Calculated properties

r²SCAN+rVV10 gives rhombohedral Ge₃As₂Se₆ in #166 a ΔHf of -0.1 eV per atom.

r2SCAN predicts that rhombohedral Hf₄C₃ in #166 has a ΔHf of -1.0 eV per atom.

r2SCAN gives orthorhombic Ga₃FeV₁₂ in #47 a ΔHf of -0.2 eV per atom.

HSE06 predicts that BiInS2 in P21/m has a ΔHf of -0.5 eV per atom.

r²SCAN+U gives orthorhombic Mo₂LiO₄ in #74 a ΔHf of -2.0 eV per atom.

r2SCAN gives orthorhombic Cu₂LiO₂ in #62 a ΔHf of -1.1 eV per atom. Experimentally, Cu2LiO2 (Pnma) has a formation enthalpy of -555.8 kJ/mol (powder, 298 K, HCl solution calorimetry at room temperature).

r²SCAN+U+rVV10 predicts that CoO2 in C2/m has a ΔHf of -0.8 eV per atom.

r2SCAN gives triclinic Ti₅Mn₃Y₃Ca₅O₂₄ in #1 a ΔHf of -3.3 eV per atom.

r2SCAN predicts that rhombohedral CuLiF₂ in #166 has a ΔHf of -2.2 eV per atom.

r2SCAN gives orthorhombic SnZrO₄ in #65 a ΔHf of -2.8 eV per atom.

r2SCAN gives hexagonal Ir₃Ca₅O₁₂ in #189 a ΔHf of -2.2 eV per atom.

r2SCAN predicts that monoclinic BeLu₂Si in #11 has a ΔHf of -0.5 eV per atom.

r2SCAN gives PbTi2O6 in P-31m a ΔHf of -2.5 eV per atom.

r2SCAN gives two-layer pseudowollastonite (calcium metasilicate) in #15 a ΔHf of -3.3 eV per atom. When it is measured, the formation enthalpy is -1628.7 kJ/mol (pseudowollastonite, 298.15 K).

r2SCAN gives orthorhombic RuNiNd in #74 a ΔHf of -0.2 eV per atom.

r²SCAN+U gives tetragonal CoGa₂O₄ (cobalt gallate) in #91 a ΔHf of -1.9 eV per atom.

r²SCAN+rVV10 predicts that HgGeTe in P3m1 has a ΔHf of 0.0 eV per atom.

r2SCAN gives hexagonal Fe₄TmB in #191 a ΔHf of -0.2 eV per atom.

r2SCAN predicts that tetragonal GaCu₂Ni₃ in #123 has a ΔHf of -0.1 eV per atom.

r2SCAN gives cubic AlGdF₆ in #225 a ΔHf of -4.1 eV per atom.

r2SCAN predicts that cubic pyrochlore calcium pyrotantalate has a ΔHf of -3.3 eV per atom.

r2SCAN gives tetragonal TiLi₄S₄ in #121 a ΔHf of -1.5 eV per atom.

r2SCAN gives monoclinic SnPt₂Sb₃ in #6 a ΔHf of -0.5 eV per atom.

r²SCAN+U predicts that tetragonal Ni₂CdO₄ in #141 has a ΔHf of -1.1 eV per atom.